Simulation summary

- CsCuBr3 (I4/mmm), neutral Cu vacancy (4-fold site), 30-atom cell: PBEsol+DMFT largest lasting magnetic moment of any d shell in the paramagnetic regime 0.035 μ_B, max. d-shell μ_inst 0.436 μ_B
- PdAu2In (P4/mmm, no. 123), neutral Pd monovacancy (VPd), 32-atom simulation cell: r²SCAN average outward relaxation of the first-neighbor shell around the defect -0.025 Å, maximum host-atom displacement Δr_max 0.083 Å
- Ca2HgBr6 (C2/m, no. 12), neutral Hg on the Ca site (HgCa), relative to the pure elements, supercell of 27 atoms: rVV10 energy of formation 5.1 eV
- Sr3Nb4O12 (Im-3, no. 204), neutral Sr on the Nb site (SrNb), 38-atom simulation cell: OFR2 density of states N(E) averaged over approximately EF ± 0.4 eV 0.084 states/eV per atom
- Cu (Fm-3m): TM density of states N(E) averaged over approximately EF ± 0.4 eV 0.302 states/eV per atom
- Mo3ReS6Se2 (Imm2), Ta substituting for Mo (next to 6 S), 1 in 6: r2SCAN+D3(BJ) lattice parameter along the a axis 3.218 Å, length of lattice vector b 25.13 Å, lattice parameter c 5.528 Å, ⟨dNN⟩ (dopant site, 6-fold coordination) 2.441 Å, ΔV/V (per-atom volumes) 0.192 %
- Hf7NbIn4 (Cm, no. 8): r²SCAN density of states N(E) averaged over approximately EF ± 0.4 eV 0.706 states/eV per atom, GH 51.11 GPa, isotropic Young's modulus in the Voigt–Reuss–Hill (VRH) scheme 133.5 GPa, Poisson's ratio νH in the Hill approximation 0.306, longitudinal sound speed in the polycrystalline material 3.957 km/s, polycrystalline transverse sound velocity 2.092 km/s
- Pd2AuCu2 (001) (C2/m, no. 12), 4.3 Å thick film: r²SCAN ⟨dNN⟩ 2.552 Å, distance between the top and bottom atomic planes of the slab 3.267 Å, minimum interatomic distance 2.523 Å
- Ti5Ta5W2 (C2/m, no. 12), Sc-for-Ta substitution (ScTa) (site 1 of 3), 1 of 15 replaced: r2SCAN+D3(BJ) density of states N(E) averaged over approximately EF ± 0.4 eV 1.264 states/eV per atom
- Ta4Al2CN (P-3m1), P substituting for N, 1 in 4: r²SCAN substitution energy E_sub 2.9 eV
- MgZn2S3 (100) (Cmc2_1, no. 36), 5.8 Å thick film: HSE06 calculated smallest direct gap 4.220 eV
- LiUN2 (I4_1/amd, no. 141): GGA-PBEsol lattice parameter along the a axis 4.324 Å, lattice parameter c 11.02 Å, mass density 8.805 g/cc, ⟨dNN⟩ 2.209 Å, minimum interatomic distance 2.209 Å [lab value: a = 4.391, c = 11.044 Å (diffraction)]
- KHg4Bi2As (P4/mmm): GGA-PBEsol (remark: doubtful) mass density 9.415 g/cc, ⟨dNN⟩ 3.030 Å, lattice parameter along the a axis 4.862 Å, lattice parameter c 9.954 Å, average distance d_avg from Bi to the 5 nearest atoms 3.063 Å, average distance d_avg from As to the 5 nearest atoms 2.888 Å
- PbAl2TiO6 (C2/c): MACE-MPA-0 (machine-learned potential) atomic volume 14 Å³ per atom
- La3Rh2NiSn3 (10-10) (P-62m, no. 189), 12.9 Å thick film: HSE06 density of states N(E) averaged over approximately EF ± 0.2 eV 0.385 states/eV per atom
- Al12GeP7As2Sb2 (P1, no. 1), dopants on mutually distant sites: r²SCAN minimum distance between the two germanium atoms 6.814 Å
- Mo2CSi (P-6m2, no. 187): MS-B86bl (remark: doubtful: it includes the strain energy of another functional's geometry) E_f 0.0 eV per atom
- FrLiPo (P4/nmm): HSE06 calculated widest DOS gap near the Fermi level EF 1.836 eV, calculated gap between the highest occupied and lowest unoccupied levels 1.836 eV
- NdAl2Ge2 (P-3m1): SevenNet-l3i5 (machine-learned potential) atomic volume 22 Å³ per atom [lab value: volume = 21.57 Å³/atom (diffraction)]
- SnSi3C2Ge2 (P3m1, no. 156), Bi-for-Si substitution (BiSi) (next to 3 C and 1 Ge), 1 of 12 replaced: PBEsol+D3 density of states N(E) averaged over approximately EF ± 0.4 eV 0.119 states/eV per atom
- ordered Cd0.75Zn0.25S (Pm, no. 6), neutral Cd monovacancy (VCd) (site 6 of 6), 32-atom simulation cell: r2SCAN+D4 calculated gap between the highest occupied and lowest unoccupied levels 0.000 eV
- BaSrCdAs2 (Cmc21), (100) surface, 9.0 Å film: MS-PBEl electron affinity (EA) 2.6 eV
- Ta3Nb4 (I4/mmm), (110) surface, 9.3 Å film: r²SCAN density of states N(E) averaged over approximately EF ± 0.2 eV 1.324 states/eV per atom
- Fr2WBr6, (111) film, about 12 Å thick (on the ordered crystal's own axes), with Cl for the outermost Br: GGA-PBEsol electron work function 3.8 eV
- Ta2BP (P6_3/mmc, no. 194), neutral Ta monovacancy (VTa), relative to the pure elements, supercell of 32 atoms: GGA-PBEsol energy of formation 5.9 eV
- AgAuAl2O4 (P-6m2), (11-20) surface, 7.2 Å film: vdW-DF-C09 electron affinity (EA) 4.1 eV
- NbMoPt14 (P4/mmm, no. 123), neutral Pt monovacancy (VPt) (site 1 of 5), relative to the pure elements, supercell of 32 atoms: r²SCAN energy of formation 1.0 eV
- Co2AlSi2 (P-3m1, no. 164), Sn-for-Co substitution (SnCo), 1 of 12 replaced: GGA-PBEsol substitution energy E_sub 4.5 eV
- ordered Mg0.2Zn0.8O (010) (Immm, no. 71), 6.4 Å thick film: GGA-PBEsol electron affinity (EA) 3.9 eV [lab value: Mg0.2Zn0.8O (P63mc): electron affinity = 3.7 eV (film, UPS and UV-vis Tauc gap)]
- Ba5Pb3O8 (I4mm, no. 107): rev-vdW-DF2 atomic volume 20 Å³ per atom
- CuAuF5 (C2/c, no. 15), neutral Cu monovacancy (VCu), 28-atom simulation cell: rVV10 total spin magnetic moment of the cell 1 μ_B, maximum spin magnetic moment on a single atom 0.675 μ_B
- Co2NiCu3Al6 (P1, no. 1): HSE12 density of states N(E) averaged over approximately EF ± 0.4 eV 0.169 states/eV per atom, spin polarisation of the electronic states near the Fermi level -9.89 %, maximum spin magnetic moment on a single atom 1.522 μ_B